DFT results

Q: What does HSE06@PBE give for rhombohedral BiAlO3 (R3m) (+1% biaxial strain in the (0001) plane)?
A: The calculated smallest direct gap is 4.058 eV.

Task: estimate the WC result for cubic AlV2O4 (Fd-3m) (started as Imma) (remark: not the ground state).
Answer: density of states within about 0.4 eV of the Fermi level 0.612 states/eV per atom and spin polarisation near the Fermi level 43.96 %

Task: estimate the PBEsol result for monoclinic MgCd7O8 (Pm).
Answer: volume 15.7 Å³/atom

Q: What does PBEsol give for hexagonal TiRuP (P-62m)?
A: The density is 7.415 g/cm³, the mean distance to the nearest neighbour is 2.441 Å, the lattice constant a is 6.204 Å, the lattice constant c is 3.626 Å and the mean distance from the Ti site to its 11 nearest neighbours is 2.732 Å.
Measurements on it find a = 6.303, c = 3.567 Å.